- ordered Cd0.5Zn0.5S (#160), -2.4% uniaxial strain along [0001]: r2SCAN0 computed lowest direct band-gap energy E_dir 3.485 eV
- CdSn4S5 (#79): optB88-vdW computed lowest direct band-gap energy E_dir 0.277 eV
- double perovskite Ba2ScNbO6: DFT (r2SCAN) wavenumber of the lowest-lying optical phonon at the Brillouin zone centre (negative if imaginary) 109.0 cm⁻¹
- PtS (#84), -3% uniaxial strain along [110]: TPSSh computed lowest direct band-gap energy E_dir 0.983 eV [experiment: unstrained PtS (P42/mmc): optical gap 0.8 eV (300 K, direct)]
- BaCa3O4 (P63/mmc): DFT (r2SCAN) cell volume per atom 16 A^3/atom
- ordered SrSi1.5Ge0.5O5 (#2): DFT (r2SCAN) wavenumber of the lowest-lying optical phonon at the Brillouin zone centre (negative if imaginary) 97.95 cm⁻¹, mean electronic dielectric constant ε∞ 3.238, mean long-wavelength refractive index 1.799
- ZnSbO2I (#11): DFT (PBEsol) bulk modulus B0 41 GPa
- TaNb2W3 (#38): DFT (PBEsol) (remark: doubtful) orientationally averaged unscreened plasma frequency 7.165 eV
- SrIrZnGa (R3m): TM near-Fermi-level density of states (DOS, window half-width ≈ 0.2 eV) 0.580 states/eV per atom, average Fermi velocity 4.305 10⁵ m/s
- BePbSb2 (#122), -1% biaxial strain in the (100) plane: HSEsol near-Fermi-level density of states (DOS, window half-width ≈ 0.2 eV) 0.044 states/eV per atom, strain energy 1.488 meV per atom, mean biaxial stress (tension positive) -0.856 GPa
- Sc3BrCl2I6 (#8): rVV10 conduction-band effective mass 3.04 m0
- LaLuS2 (#166): DFT (PBEsol) ⟨ρλ⟩ (orientational average) 13.08 10⁻¹⁶ Ω m², basal-plane resistivity scaling figure of merit (ρ0λ) 13.15 10⁻¹⁶ Ω m², c-axis resistivity–mean free path product 12.94 10⁻¹⁶ Ω m², Poisson's ratio (Hill) 0.277, polycrystalline longitudinal sound velocity 4.758 km s⁻¹, polycrystalline transverse sound velocity 2.645 km s⁻¹
- TaV2Mo5 (#139): DFT (PBEsol) bulk resistivity at room temperature 5 μΩ cm
- Cd3Zn3SeTe5 (#156): hybrid DFT (HSE06) computed lowest direct band-gap energy E_dir 1.184 eV
- ZrGeO4 (#65), +0.8% biaxial strain in the (010) plane: AM05 computed energy band gap 1.3 eV
- ordered BaTe0.75Se0.25 (#221): DFT (PBEsol) (remark: without LO-TO splitting) highest optical phonon frequency at Γ 113 cm⁻¹
- Sc4ZrO4 (I4/m): DFT (PBEsol) bulk resistivity at room temperature 35 μΩ cm
- AgNiZn2 (#123): PET-OMat-S (machine-learned potential) cell volume per atom 14 A^3/atom
- WZnAl2 (#139): WC computed energy band gap 0.0 eV
- LaZrGe (#129): OFR2 cell volume per atom 25 A^3/atom
- Ni3In (I4/mmm): DFT (r2SCAN) computed energy band gap 0.0 eV [experiment: Ni3In (P63/mmc): band gap 0 eV (a metal, no gap)]
- Al2PSb (P3m1): DFT (PBEsol) cell volume per atom 25 A^3/atom
- L12 ZrAl3 (#221), at 12 GPa: SevenNet-0 (machine-learned potential) wavenumber of the lowest-lying optical phonon at the Brillouin zone centre (negative if imaginary) 207.9 cm⁻¹
- HgAl2 (Fm-3m): DFT (LDA) formation energy 0.0 eV/atom
- Sc2AuIn (#123), at 1 GPa: DFT (PBEsol) wavenumber of the lowest-lying optical phonon at the Brillouin zone centre (negative if imaginary) 76.92 cm⁻¹
- lonsdaleite-type Sn, -1.5% biaxial strain in the (0001) plane: DFT (PBEsol) cell volume per atom 34 A^3/atom [experiment: unstrained Sn (I41/amd): volume 27.06 Å³/atom (298 K, diffraction)]
- rock-salt InP (#225), -1% biaxial strain in the (110) plane: DFT (r2SCAN) calculated density 5.907 g cm⁻³, average nearest-neighbor distance 2.720 Å, shortest bond length from P to its first coordination sphere 2.720 Å, longest P–X distance (X = first-shell neighbor) 2.745 Å, strain perpendicular to the (110) plane 0.783 % [experiment: unstrained InP (cubic -43m, F-43m): density 4787 kg/m³]
- ordered Mo2CSi0.5Ge0.5 (#187): DFT (PBEsol) (remark: without LO-TO splitting) highest optical phonon frequency at Γ 612 cm⁻¹
- BaSiS3 (#12): DFT (r2SCAN) hole effective mass mh* harmonically averaged over directions 1.654 m0
- ordered Cs0.5K1.5S (#115): DFT (PBEsol) conduction-band effective mass 0.36 m0
- Cs4InF5 (#79): DFT (r2SCAN) cell volume per atom 26 A^3/atom
- ordered CoGa0.5Al0.5 (#123): DFT (PBEsol) bulk resistivity at room temperature 6 μΩ cm